Computed values

Task: estimate the GW (G₀W₀@PBE) result for Cl6 Cs1 Na1 Rb1 Y1 [F-43m].
Answer: calculated minimum direct band gap 7.689 eV

Task: estimate the M08-SO result for C20H10N4O2 [P-1] (pressure: 2 GPa).
Answer: calculated minimum direct band gap 4.065 eV

Task: estimate the HSE06 hybrid DFT result for MgZn5S6 [C222] (-3% uniaxial strain along [001]).
Answer: calculated minimum direct band gap 3.474 eV, directionally averaged hole effective mass (harmonic mean) 0.475 m_e and median energy of optical transitions 7.632 eV

Q: What does DFT (PBEsol) give for Ca3 Ge1 O5 [P-43m] (-1.5% (001) biaxial strain)?
A: The calculated minimum direct band gap is 2.672 eV.

Q: What does PBE0 give for Cs3RbOI2 [Immm]?
A: The calculated minimum direct band gap is 2.687 eV.

Q: What does revPBE0 give for Fe1 Sb1 Te1 [P2_1/c]?
A: The calculated minimum direct band gap is 1.684 eV.

Q: What does GW (G₀W₀@r²SCAN) give for beta-indium(II) selenide (pressure: 0.5 GPa)?
A: The calculated minimum direct band gap is 1.449 eV.
Experimentally, InSe (P63/mmc) at ambient pressure has a band gap of 1.28 eV.

Task: estimate the rSCAN result for tellurium [R-3] (pressure: 1 GPa).
Answer: calculated minimum direct band gap 0.878 eV
Measurements on Te (P3121) at ambient pressure find a band gap of 0.33 eV (0 K).

Q: What does evGW0@PBEsol give for ordered Cd0.375Hg0.625O [P1] (pressure: 6 GPa)?
A: The calculated minimum direct band gap is 1.385 eV.

Task: estimate the r2SCAN meta-GGA result for a sheet of BiTeCl.
Answer: calculated minimum direct band gap 2.189 eV

Q: What does HSE06 hybrid DFT give for Cd1 Cu2 Se4 Si1 [I-42m]?
A: The calculated minimum direct band gap is 1.521 eV and the directionally averaged hole effective mass (harmonic mean) is 0.319 m_e.

Task: estimate the r²SCANh result for C6 N6 Na2 Pt1 [P-31m] (+1% (0001) biaxial strain).
Answer: calculated minimum direct band gap 6.891 eV

Task: estimate the DFT (PBEsol) result for the potassium copper fluoride KCuF6 [R-3] (remark: doubtful: two programs disagree under PBEsol).
Answer: calculated minimum direct band gap 0.841 eV

Q: What does r2SCAN meta-GGA give for Ge1 Pb4 Se2 Te3 [I4mm] (cell parameters taken from Pb4SnSe2Te3)?
A: The calculated minimum direct band gap is 1.028 eV.

Q: What does HSE06+D3 give for ordered GaTe0.5Se0.5 [P3m1]?
A: The calculated minimum direct band gap is 1.323 eV, the G_VRH is 15.01 GPa, the VRH Young's modulus is 37.06 GPa, the single-crystal elastic constant C11 is 86.21 GPa, the single-crystal elastic constant C12 is 20.38 GPa and the single-crystal elastic constant C13 is 6.61 GPa.
When GaTe0.5Se0.5 (alloy, monoclinic, C2/m) is measured, the band gap is 1.8 eV (nanostructure, photoluminescence).

Q: What does r²SCAN50 give for S1 Te5 Zn6 [P3m1]?
A: The calculated minimum direct band gap is 3.854 eV.

Q: What does B3LYP give for the lanthanum aluminum tantalum oxide LaAlTa2O8 [I-4]?
A: The calculated minimum direct band gap is 5.101 eV.

Task: estimate the HSE06 hybrid DFT result for H8 N2 S2 Si4 [C2/c].
Answer: calculated minimum direct band gap 4.714 eV and directionally averaged hole effective mass (harmonic mean) 3.853 m_e

Q: What does r²SCAN+D3(BJ) give for ordered SnS1.5Se0.5 [P-1] (-2.4% (001) biaxial strain)?
A: The calculated minimum direct band gap is 0.980 eV.

Task: estimate the DFT (PBEsol) result for the strontium magnesium oxide SrMgO4 [C2].
Answer: calculated minimum direct band gap 3.405 eV

Task: estimate the revM06 result for C10H10At2N2Pd [C2/m].
Answer: calculated minimum direct band gap 3.961 eV

Q: What does HSE06 hybrid DFT give for ordered Zn0.125Cd0.875Se0.125Te0.875 [Pmm2]?
A: The calculated minimum direct band gap is 1.362 eV.

Task: estimate the HSE06 hybrid DFT result for ordered In0.4Ga0.6P0.8As0.2 [Cm] (under uniaxial strain of +1% in the [100] direction).
Answer: calculated minimum direct band gap 1.616 eV, strain-induced change in total energy 0.840 meV per atom and uniaxial stress (tension positive) 1.351 GPa

Q: What does r2SCAN meta-GGA give for F1 O1 P1 [P4_12_12]?
A: The calculated minimum direct band gap is 2.656 eV.

Q: What does r2SCAN meta-GGA give for the lead magnesium sulfide Pb3MgS4 [Cmmm]?
A: The calculated minimum direct band gap is 0.622 eV.

Q: What does M08-HX give for Cd2 Hg4 S3 Se3 [P1]?
A: The calculated minimum direct band gap is 2.966 eV.

Q: What does HSE06 hybrid DFT give for SrZrWO6 [P312]?
A: The calculated minimum direct band gap is 5.120 eV.

Task: estimate the LC-ωPBE result for Br4 Cl2 Cs2 S1 [I4/mmm].
Answer: calculated minimum direct band gap 7.200 eV

Q: What does B3LYP give for beta-GaSe [P63/mmc] (-0.5% uniaxial strain along [0001])?
A: The calculated minimum direct band gap is 2.165 eV and the median energy of optical transitions is 5.929 eV.
As measured, unstrained GaSe (P63/mmc) has a smallest direct gap of 1.97 eV (powder, diffuse reflectance).

Q: What does DD-RSH-CAM give for the barium strontium bromide Ba2SrBr6 [P-62m]?
A: The calculated minimum direct band gap is 5.886 eV.

Task: estimate the DFT-LDA result for Hf1 S1 Se5 Sn2 [Cm].
Answer: calculated minimum direct band gap 0.597 eV

Task: estimate the DD-RSH-CAM result for C7H16F3NO3S [P-1] (pressure: 1 GPa).
Answer: calculated minimum direct band gap 11.58 eV